Calculated properties

HSE06 run on MgCd2ZnO4 (Pm) finished: computed widest gap near the Fermi level = 2.024 eV, computed gap between filled and empty levels = 2.024 eV
PBE run on rhombohedral perovskite potassium niobium oxide, Ca-on-K substitution, 1 of 7 replaced finished: computed widest gap near the Fermi level = 1.784 eV, computed gap between filled and empty levels = 0.000 eV
LAK run on Ga5AlSb6 (P2), neutral Ga vacancy (site 3 of 3), 24-atom cell finished: computed widest gap near the Fermi level = 0.552 eV, computed gap between filled and empty levels = 0.000 eV
PBE run on RbLaO2 (R-3m), P-on-O substitution, 1 of 14 replaced finished: computed widest gap near the Fermi level = 2.114 eV, computed gap between filled and empty levels = 0.142 eV
PBE0@PBE run on GeSb2SeTe3, sheet finished: computed widest gap near the Fermi level = 1.669 eV, computed gap between filled and empty levels = 1.669 eV
PBEsol run on Ga2AlAs3 (P2_1) finished: computed widest gap near the Fermi level = 0.836 eV, computed gap between filled and empty levels = 0.836 eV
PBE0@PBE run on Al2PAs (Pm) finished: computed widest gap near the Fermi level = 2.679 eV, computed gap between filled and empty levels = 2.679 eV
GFN1-xTB (tight binding) run on Si9Ge3N16 (P1), neutral Ge antisite on the Si site (site 9 of 9), calculated in a cell of 28 atoms finished: computed widest gap near the Fermi level = 3.939 eV, computed gap between filled and empty levels = 3.939 eV
r2SCAN run on thorium germanate (I4_1/amd), La-on-Th substitution, 1 of 6 replaced finished: computed widest gap near the Fermi level = 4.516 eV, computed gap between filled and empty levels = 0.000 eV
SCAN run on zinc telluride (P6_222) finished: computed widest gap near the Fermi level = 0.848 eV, computed gap between filled and empty levels = 0.848 eV; vs experiment: ZnTe (cubic, F-43m): band gap 2.26 eV (300 K)
HSEsol run on SiSn (F-43m), neutral Sn self-interstitial, calculated in a cell of 32 atoms finished: computed widest gap near the Fermi level = 0.369 eV, computed gap between filled and empty levels = 0.369 eV
SCAN run on GeSi3 (Amm2), neutral Si vacancy (next to 1 Ge and 3 Si), under +0.75% of biaxial strain in the (11-20) plane, 32-atom cell finished: computed widest gap near the Fermi level = 0.624 eV, computed gap between filled and empty levels = 0.624 eV
HSE06@PBE run on zinc(II) oxide (I4/mmm), biaxially strained by -0.8% in the (001) plane finished: computed widest gap near the Fermi level = 2.644 eV, computed gap between filled and empty levels = 2.644 eV; vs experiment: unstrained ZnO (hexagonal): band gap 3.3 eV (298 K, direct, approximate)
HSEsol run on Ge4SSe3 (Pm), Al-on-Ge substitution (site 3 of 4), 1 of 16 replaced finished: computed widest gap near the Fermi level = 0.573 eV, computed gap between filled and empty levels = 0.573 eV, net spin moment of the cell = 1 μB, largest spin moment on one atom = 0.179 μB; vs experiment: GeS0.25Se0.75 (alloy, Pnma): band gap 1.27 eV (nanostructure, diffuse reflectance)
r2SCAN run on silicon dioxide (P6_322), neutral Si vacancy, calculated in a cell of 36 atoms finished: computed widest gap near the Fermi level = 4.098 eV, computed gap between filled and empty levels = 0.000 eV; vs experiment: undoped SiO2 (phase not stated): band gap 9.2 eV
HSE06 run on Mg2Sn3O8 (P6_3mc) finished: computed widest gap near the Fermi level = 3.904 eV, computed gap between filled and empty levels = 3.904 eV
HSE06@PBE run on GeSi5N8 (Pm) finished: computed widest gap near the Fermi level = 5.612 eV, computed gap between filled and empty levels = 5.612 eV
PBEsol run on Sc2InAlN4 (P2/m), neutral Sc-on-In antisite, 32-atom cell finished: computed widest gap near the Fermi level = 1.099 eV, computed gap between filled and empty levels = 1.099 eV
vdW-DF-C09 run on germanium(IV) nitride (I-43d) finished: computed widest gap near the Fermi level = 1.921 eV, computed gap between filled and empty levels = 1.921 eV
HSE06 run on tetragonal zinc orthotitanate, Al-on-Zn substitution (4-fold site), 1 of 8 replaced finished: computed widest gap near the Fermi level = 2.907 eV, computed gap between filled and empty levels = 0.949 eV; vs experiment: undoped Zn2TiO4 (cubic inverse spinel, Fd-3m): optical gap 3.44 eV (direct Tauc plot, phase assigned within multiphase powder, diffuse reflectance Tauc plot)
RPBE run on IGZO (R3m), Li-on-Zn substitution, 1 of 4 replaced finished: computed widest gap near the Fermi level = 1.452 eV, computed gap between filled and empty levels = 0.000 eV; vs experiment: undoped InGaZnO4 (R-3m): band gap 3.27 eV (powder, optical gap)
r2SCAN run on CdZnW2O8 (P2) finished: computed widest gap near the Fermi level = 3.235 eV, computed gap between filled and empty levels = 3.235 eV
HSE06@PBE run on Na2Be3S4 (P-6m2) finished: computed widest gap near the Fermi level = 3.439 eV, computed gap between filled and empty levels = 3.439 eV
PBE0 run on BiSbSeTe2 (P-1) (remark: doubtful: the run may have ended in a false, metastable or unconverged electronic or spin state) finished: computed widest gap near the Fermi level = 0.518 eV, computed gap between filled and empty levels = 0.518 eV
rev-vdW-DF2 run on WMoTe4 (Pmma), neutral Mo antisite on the W site, calculated in a cell of 24 atoms finished: computed widest gap near the Fermi level = 0.747 eV, computed gap between filled and empty levels = 0.747 eV
HSE06@PBE run on 2H-LiNbS2 (P6_3/mmc) finished: computed widest gap near the Fermi level = 1.097 eV, computed gap between filled and empty levels = 1.097 eV
r²SCAN+rVV10 run on Sc2AlN3 (P2/m) finished: computed widest gap near the Fermi level = 0.798 eV, computed gap between filled and empty levels = 0.798 eV
r2SCAN run on LAO (Imma) finished: computed widest gap near the Fermi level = 4.315 eV, computed gap between filled and empty levels = 4.315 eV; vs experiment: LaAlO3 (perovskite, R-3c): band gap 5.6 eV
PBE run on SnGeO4 (Pmn2_1), Al-on-Sn substitution, 1 of 4 replaced finished: computed widest gap near the Fermi level = 1.262 eV, computed gap between filled and empty levels = 0.000 eV
PW91 run on Li2ZnSnO4 (C2/m) finished: computed widest gap near the Fermi level = 2.169 eV, computed gap between filled and empty levels = 2.169 eV
mBJ run on SnGe2N4 (Cc), Fe-on-Ge substitution (site 2 of 2), x_Fe = 12.5% (remark: doubtful) finished: computed widest gap near the Fermi level = 1.190 eV
AM05 run on Cd3SeS2 (Cmc2_1), Al-on-Cd substitution (next to 2 S and 2 Se), x_Al = 16.7% finished: computed widest gap near the Fermi level = 0.971 eV, computed gap between filled and empty levels = 0.000 eV